First-principles data

* MgZnSSe (P3m1): PET-OMat-S (machine-learned potential) cell volume per atom 23 Å^3/atom
* Mo₃WSTe₇ (Pm, #6), neutral vacancy on the tellurium sublattice (site 4 of 7), 48-atom supercell: PBE+D3(BJ) mean outward relaxation of the nearest neighbours around the defect -0.083 Å, maximum host-atom displacement 0.193 Å
* K4PtPd (R-3m), (11-20) surface, 10.7 Å film: HSE06@PBE calculated Eg^dir 1.364 eV
* zinc blende ScN (F4̄3m, #216), (110) slab, 5.1 Å thick film: r²SCAN calculated band gap Eg 1.5 eV [observed: bulk ScN (Fm-3m): band gap 0.9 eV]
* LaB6 (Pm-3m), Zr substituting for La, 1 in 4: r²SCAN length of lattice vector a 4.140 Å, avg. dopant–NN distance (24 neighbors) 3.092 Å, ΔV_atom/V_atom -0.929 %
* BiSbSe₂Te (Cm, #8): PBE+D3(BJ) length of lattice vector a 7.223 Å, unit-cell parameter b 4.168 Å, c-axis length 9.914 Å, ρ 7.068 g/cm3, mean nearest-neighbour distance 2.906 Å, mean Se–neighbor distance (3 nearest neighbors) 2.848 Å
* TaSi₄C₅ (P3m1, #156), gallium-for-silicon substitution (site 4 of 4), sublattice concentration 1/28: GGA-PBE mean density of states in a window of roughly ±0.4 eV centred on EF 0.199 states/eV per atom
* InGaTe2, sheet: HSEsol (remark: doubtful) ionization potential 5.9 eV
* ZnCd₂S₃ (C2, #5), (100) slab, 12.0 Å thick film: GGA-PBE electron affinity (EA) 4.0 eV
* Li9Bi2Sb (Immm): LAK (remark: doubtful: it includes the strain energy of another functional's geometry) Li₃Sb–Li₃Bi mixing energy (Fm3̄m endmembers as reference) 1.985 meV/atom
* fluorite-type CoSi₂ (Fm3̄m, #225), (111) slab, 15.3 Å thick film: GGA-PBEsol mean nearest-neighbour distance 2.294 Å, film thickness t from the outermost nuclear positions 13.64 Å, closest atom–atom distance 2.273 Å
* AlGa₃As₃Sb (P3m1, #156), (112̄0) slab, 10.3 Å thick film: GGA-PBE ionization potential 4.9 eV
* MoTi (Pm3̄m, #221), tantalum-for-molybdenum substitution, sublattice concentration 1/16: GGA-PBEsol mean density of states in a window of roughly ±0.4 eV centred on EF 1.445 states/eV per atom
* HfGeSi₂O₈ (Pmm2, #25), neutral vacancy on the oxygen sublattice (site 4 of 8), relative to the pure elements, supercell of 24 atoms: GGA-PBEsol formation energy 4.9 eV
* Cu2Sb-type AlMnGe, neutral antisite aluminum on the manganese sublattice, 24-atom supercell: GGA-PBEsol mean outward relaxation of the nearest neighbours around the defect 0.039 Å, maximum host-atom displacement 0.155 Å
* SnCa₂Ge (Amm2, #38), (010) slab, 4.7 Å thick film: PET-OMat-S (machine-learned potential) surface energy σ 0.7 J/m2
* r-BN, ultrathin sheet, layer number N = 1: DFT-LDA calculated band gap Eg 4.6 eV [observed: BN (R3m): optical gap 6.15 eV (film, 1 layer, 4 K, deep-UV reflectance contrast)]
* ZnCd₄MgSe₆ (Pm, #6), tellurium-for-selenium substitution (site 2 of 6), sublattice concentration 1/12: rev-vdW-DF2 (remark: doubtful: it includes the strain energy of another functional's geometry) substitutional energy 0.5 eV
* Ga₄Ni₃ (C2/m, #12), (001) slab, 9.1 Å thick film: GGA-PBEsol E_vac − EF 4.5 eV
* rock salt PbSe, neutral vacancy on the selenium sublattice, 32-atom supercell, Pb-rich conditions: GGA-PBEsol (remark: doubtful) formation energy 1.1 eV
* Sn₂Ge₃Si₇ (P3m1, #156): r²SCAN length of lattice vector a 4.007 Å, c-axis length 19.78 Å
* MoWSe₃Te (P3m1, #156): optB88-vdW cell volume per atom 23 Å^3/atom
* AlLiPI (R3m, #160), (112̄0) slab, 4.2 Å thick film: DFT-LDA (remark: doubtful: the cells may differ in a second way, such as a distortion that only some of them made, so their differences needn't come from the stated change) electron affinity (EA) 3.1 eV
* Ti₂Se₃S, ultrathin sheet: GGA-PBEsol (remark: doubtful) ionization potential 6.2 eV
* GaAlIn₆Te₈ (Amm2, #38): r²SCAN directional harmonic mean hole mass ⟨1/mh*⟩⁻¹ 0.363 m_e, In₃GaTe₄–In₃AlTe₄ mixing energy (Cmcm endmembers as reference) 0.061 meV/atom
* CuOsZr₂ (P4/mmm, #123), neutral vacancy on the copper sublattice, 32-atom supercell: GGA-PBE mean outward relaxation of the nearest neighbours around the defect -0.045 Å, maximum host-atom displacement 0.046 Å
* SnTaS₂Se₂ (Pm, #6): PBE+D3(BJ) cell volume per atom 23 Å^3/atom
* SnPb₂SeTe₂ (Imm2, #44): GGA-PBE (remark: doubtful: the gap is so narrow that the bands may be inverted) electron band mass 0.14 m_e
* V₃Al₃N₈ (Pm, #6), neutral vacancy on the nitrogen sublattice (site 8 of 8), 28-atom supercell: LDA+U net μ_spin per cell 1.001 Bohr magnetons, maximum local spin moment 0.581 Bohr magnetons
* heazlewoodite (Ni₃S₂), (101̄1) slab, 8.1 Å thick film: r2SCAN+rVV10 (remark: doubtful: it includes the strain energy of another functional's geometry) surface energy σ 1.1 J/m2
* ZrHfO₄ (Pc, #7), (010) slab, 10.1 Å thick film: PBE+rVV10L (remark: doubtful: it includes the strain energy of another functional's geometry) surface energy σ 2.0 J/m2
* rock salt ZnO, (001) slab, 10.7 Å thick film: GGA-PBE (remark: doubtful: it includes the strain energy of another functional's geometry) surface energy σ 0.5 J/m2